In the lab, Ti2GaN (P63/mmc) shows a bulk modulus of 189 GPa (hexagonal, fit to compression data up to about 50 GPa).
Q: What does PET-MAD, Reuss's bound at 300 K, on a structure that the potential relaxed and DFT didn't give for MAX-phase Ti$_{2}$GaN?
A: The bulk modulus B$_{0}$ is 134 GPa.

In the lab, Ca3WO6 (P21/c) shows a band gap of 3.6 eV (powder, diffuse reflectance).
Task: estimate the HSE06+D3 result for the calcium tungsten oxide Ca$_{3}$WO$_{6}$ (space group P2$_{1}$/c, monoclinic).
Answer: computed energy band gap 4.81 eV

Q: What does BEEF-vdW give for SmPd2Al3 (space group P6/mmm)?
A: The longitudinal sound velocity is 5.30 km s⁻¹, the shear wave velocity is 2.98 km s⁻¹ and the T$_{D}$ is 374 K.

Experiment gives GaAs (F-43m) a shear modulus of 46.6 GPa, a Young's modulus of 124 GPa, a Poisson's ratio of 0.24, a C11 of 118.77 GPa (β-ZnS type, single crystal, 298 K) and a C12 of 53.8 GPa (zincblende, 300 K, recommended value).
Task: estimate the rVV10 result for zinc-blende GaAs (space group F-43m).
Answer: G (polycrystalline average) 37.9 GPa, orientation-averaged Young's modulus 93.4 GPa, Poisson's ratio of a randomly oriented polycrystal 0.232, C11 93.3 GPa, C12 40.5 GPa and C13 40.5 GPa

Task: estimate the r²SCANh result for rocksalt NbC (remark: the same as its TO mode, since it is a metal in this method).
Answer: long-wavelength LO phonon frequency ω$_{LO}$ 522 1/cm

Experimentally, TlBr (Pm-3m) has a zone-centre TO phonon of 43 cm⁻¹ (infrared reflectivity oscillator fit).
Task: estimate the AM05 result for CsCl-type TlBr (remark: without LO-TO splitting).
Answer: highest Γ-point phonon frequency 23 1/cm

Q: What does r²SCAN+rVV10 give for zircon-type YCrO$_{4}$?
A: The formation energy is -2.87 eV atom⁻¹.

Q: What does LAK give for cotunnite-type SrH$_{2}$ (space group Pnma, orthorhombic)?
A: The computed direct band gap is 4.55 eV.

In the lab, YCl3 (C2/m) shows a cohesive energy of 4.64 eV per atom (heats of formation).
Task: estimate the diffusion Monte Carlo result for the yttrium chloride YCl$_{3}$ (space group C2/m, monoclinic) (after r2SCAN+rVV10 structural relaxation).
Answer: cohesive energy 4.76 eV atom⁻¹

Measurements on Y3Al5O12 (Ia-3d) find a shear modulus of 115.7 GPa (ceramic), a Young's modulus of 283.6 GPa (ceramic), a Poisson's ratio of 0.25 (single crystal, 295 K, from measured single-crystal elastic constants), a C11 of 333.2 GPa (garnet, single crystal, 298 K) and a C12 of 111 GPa (single crystal, 300 K).
Q: What does DFT (PBE) give for yttrium aluminum garnet (Y$_{3}$Al$_{5}$O$_{12}$)?
A: The G (polycrystalline average) is 102 GPa, the orientation-averaged Young's modulus is 255 GPa, the Poisson's ratio of a randomly oriented polycrystal is 0.247, the C11 is 300 GPa, the C12 is 102 GPa and the C13 is 102 GPa.

Experiment gives RbBH4 (Fm-3m) a bulk modulus of 14.5 GPa.
Task: estimate the revTPSS result for cubic RbBH$_{4}$ (space group F-43m, cubic).
Answer: bulk modulus B$_{0}$ 12 GPa

Task: estimate the OFR2 result for monoclinic TlGaSe2 (space group C2/c).
Answer: formation energy -0.61 eV atom⁻¹

Measurements on BP (F-43m) find a volume of 11.77 Å³/atom (diffraction).
Q: What does rev-vdW-DF2 give for c-BP?
A: The cell volume per atom is 11.7 Å³ per atom.

In the lab, MgCO3 (R-3c) shows a formation enthalpy of -1096 kJ/mol, or -2.272 eV/atom (trigonal).
Task: estimate the optB86b-vdW result for calcite-type MgCO$_{3}$.
Answer: formation energy -2.19 eV atom⁻¹

Q: What does DFT-LDA give for the potassium gold tin sulfide K$_{2}$Au$_{2}$SnS$_{4}$ (space group P-1, triclinic)?
A: The length of lattice vector a is 7.032 Å, the length of lattice vector b is 7.978 Å, the unit cell dimension c is 8.872 Å, the α is 72.45 degrees, the lattice parameter β is 83.57 degrees and the unit-cell parameter γ is 70.05 degrees.

When ZnCr2S4 (Fd-3m) is measured, the volume is 17.78 Å³/atom (diffraction).
Task: estimate the B3LYP result for spinel ZnCr2S4 (space group Fd-3m).
Answer: cell volume per atom 18.7 Å³ per atom

Task: estimate the revPBE result for cubic MnV$_{2}$O$_{4}$.
Answer: C33 185 GPa, C44 41.8 GPa and C66 41.8 GPa

Task: estimate the RPBE result for CaZnOS (space group P63mc).
Answer: formation energy -1.77 eV atom⁻¹

As measured, EuSe (Fm-3m) has an ordered moment of 6.96 μB (NaCl type, for Eu, extrapolated to 0 K).
Q: What does r²SCAN+D4 give for rocksalt EuSe?
A: The spin magnetic moment μ$_{S}$ on the europium atom is 6.84 μB.

In the lab, LiGaTe2 (I-42d) shows a = 6.338, c = 11.701 Å (chalcopyrite, 300 K, powder XRD).
Q: What does DFT (PBEsol) give for chalcopyrite LiGaTe$_{2}$?
A: The length of lattice vector a is 6.320 Å and the unit cell dimension c is 11.737 Å.

As measured, FeP4 (C2221) has a volume of 14.13 Å³/atom (diffraction).
Task: estimate the RPBE result for α-FeP$_{4}$ (space group P2$_{1}$/c, monoclinic).
Answer: cell volume per atom 14.8 Å³ per atom

In the lab, InTaO4 (P2/c) shows a = 4.826, b = 5.775, c = 5.155 Å (wolframite, powder XRD, on the paper's own axes).
Q: What does r2SCAN meta-GGA give for wolframite InTaO$_{4}$?
A: The length of lattice vector a is 4.843 Å, the length of lattice vector b is 5.799 Å, the unit cell dimension c is 5.168 Å and the lattice parameter β is 91.31 degrees.

Task: estimate the rev-vdW-DF2 result for the cesium gadolinium mercury selenide CsGdHgSe$_{3}$ (space group Cmcm, orthorhombic).
Answer: formation energy -1.27 eV atom⁻¹

Q: What does vdW-DF2 give for trirutile CoSb$_{2}$O$_{6}$ (remark: in its own antiferromagnetic order)?
A: The net magnetization is 0.00 μ_B/atom.

In experiments on RbF (Fm-3m), the zone-centre TO phonon is 160 cm⁻¹ (far-infrared spectroscopy).
Q: What does DFT-LDA give for rock-salt RbF (space group Fm-3m)?
A: The Γ-point TO mode frequency is 172 1/cm.

Q: What does PBE0 give for YCd4O(BO3)3 (space group Cm)?
A: The length of lattice vector a is 7.925 Å, the length of lattice vector b is 15.761 Å, the unit cell dimension c is 3.493 Å and the lattice parameter β is 100.15 degrees.

In experiments on YAlO3 (Pnma), the static permittivity is 16 (298 K).
Q: What does r²SCANh give for YAP (YAlO$_{3}$)?
A: The static k value is 16.3.

Experiment gives Sb2O5 (C2/c) a formation enthalpy of -971.9 kJ/mol (298 K, Barin thermochemical tables).
Task: estimate the DFT (PBE) result for Sb$_{2}$O$_{5}$ (space group C2/c, monoclinic).
Answer: formation energy -1.18 eV atom⁻¹

Q: What does RPBE give for the lithium platinum boride Li$_{2}$Pt$_{3}$B (space group P4$_{3}$32, cubic)?
A: The formation energy is -0.58 eV atom⁻¹.

Experiment gives Li2SO4·H2O (P21) a = 5.455, b = 4.869, c = 8.176 Å (diffraction, on the paper's own axes).
Q: What does HSE06 hybrid DFT give for Li$_{2}$SO$_{4}$·H$_{2}$O (space group P2$_{1}$, monoclinic)?
A: The length of lattice vector a is 5.500 Å, the unit cell dimension c is 8.199 Å and the lattice parameter β is 107.32 degrees.

When Ge (Fd-3m) is measured, a = 5.658 Å (diamond, table headed low temperature).
Q: What does rVV10 give for diamond-cubic Ge (space group Fd-3m)?
A: The length of lattice vector a is 5.809 Å.

When BaGa4Se7 (Pc) is measured, the band gap is 2.64 eV.
Task: estimate the GLLB-SC result for the barium gallium selenide BaGa$_{4}$Se$_{7}$ (space group Pc, monoclinic) (after r2SCAN+rVV10 structural relaxation).
Answer: computed energy band gap 2.81 eV